Computed values

When Li4Nb3Ti [Im-3m] is calculated with SevenNet-0 (machine-learned potential) (remark: doubtful: the cell and its end members may not have kept one structure), the energy of mixing from NbLi and TiLi in the Pm-3m structure is 6.086 meV/atom.
When a Ga2AsSb(11-20) slab [P3m1] (8.3 Å film) is calculated with r2SCAN+rVV10, the ionization potential is 5.2 eV.
We ran rSCAN on a CsGeBr2Cl(010) slab [Cm] (8.0 Å film) (remark: doubtful: it includes the strain energy of another functional's geometry) and found that its surface energy is 0.1 J/m².
When Hf2SSe3 [P-3m1] is calculated with HSE06@PBE, the theoretical band gap is 1.3 eV. When Hf2SSe3 (alloy, P-3m1) is measured, the band gap is 1.35 eV (300 K, optical absorption edge).
When an Al4CuIr(100) slab [I422] (12.1 Å film) is calculated with PBE (remark: doubtful: it includes the strain energy of another functional's geometry), the surface energy is 1.5 J/m².
We ran r2SCAN+D3(BJ) on a nitrogen atom occupying an oxygen lattice site in AlOCl [Pmmn] (1 in 8) and found that its lattice constant a is 3.164 Å, its lattice constant b is 3.650 Å, its lattice constant c is 7.669 Å, its mean distance from the doped site to its 4 nearest neighbours is 1.956 Å and its change in volume per atom is 0.943 %.
When a Ni2Fe(110) slab [I4/mmm] (3.6 Å film) is calculated with AM05, the density of states within about 0.2 eV of the Fermi level is 1.230 states/eV per atom and the largest spin moment on one atom is 2.995 μB.
We ran MACE-MPA-0 (machine-learned potential) on SnTiBa2O6 [P4/mmm] and found that its volume is 14 Å³ per atom.
When a Cd2CaAs2(11-20) slab [P-3m1] (6.7 Å film) is calculated with PBE, the electron affinity is 4.2 eV.
When a magnesium atom occupying a cadmium lattice site in PbCdTi2 [Pmmm] (1 in 8) is calculated with PBE, the substitution energy is 0.1 eV.
We ran MACE-MPA-0 (machine-learned potential) on the (110) surface of Cd2V2O7 [C2/m] (16.6 Å film) and found that its surface energy is 0.3 J/m².
We ran PBE+D3(BJ) on SnVS2Se2 [C2/m] and found that its volume is 21 Å³ per atom.
We ran MACE-MPA-0 (machine-learned potential) on P substituting for O (site 1 of 6) in LaGd3O6 [Pm] (1 in 18) and found that its substitution energy is 5.3 eV.
When a nitrogen atom occupying an oxygen lattice site (next to 1 I) in Rb2O6IBr [R3m] (16.7% N) is calculated with r2SCAN+D3(BJ), the net spin moment of the cell is 1 μB and the largest spin moment on one atom is 0.623 μB.
We ran HSE06@PBE on the (10-10) surface of wurtzite InP [P63mc] (3.6 Å film) and found that its theoretical smallest direct gap is 2.328 eV. As measured, InP (P63mc) has a band gap of 1.42 eV (nanostructure, 300 K, photoluminescence).
We ran mBJ on GeSiO4 [P2_1] and found that its mean electron mass is 0.77 electron masses.
We ran MS2 on neutral interstitial aluminum in Al3PAs2 [I-4m2] (30-atom cell, from the pure elements) (remark: doubtful: it includes the strain energy of another functional's geometry) and found that its defect formation energy is 4.1 eV.
When B6N3SbP2 [P31m] is calculated with PBE+rVV10L (remark: doubtful: it includes the strain energy of another functional's geometry), the energy of formation is 0.1 eV per atom.
When a rocksalt InN(110) slab (11.5 Å film) is calculated with PBE, the work function is 4.3 eV.
We ran PBEsol on a (11-20) film of B2NP (about 7 Å thick (on the ordered crystal's own axes)) and found that its electron affinity is 4.9 eV.
We ran PBE on a neutral Zr-on-Al antisite in Zr4Al3 [Cmmm] (28-atom cell, Al-rich) and found that its defect formation energy is 2.9 eV.
We ran PBE+D3(BJ) on a sheet of Zr3HfS8 [P-3m1] (1 layer) and found that its mean distance to the nearest neighbour is 2.552 Å, its height between the outermost atoms is 2.916 Å and its lattice constant a is 7.289 Å.
We ran PET-OMat-S (machine-learned potential) on a neutral Al vacancy (site 2 of 3) in GaAl3B2N6 [Cm] (36-atom cell, from the pure elements) and found that its defect formation energy is 7.8 eV.
We ran PBE on the (111) surface of Ni [Fm-3m] (9.9 Å film) and found that its density of states within about 0.2 eV of the Fermi level is 1.625 states/eV per atom, its spin polarisation near the Fermi level is -80.09 % and its largest spin moment on one atom is 0.680 μB.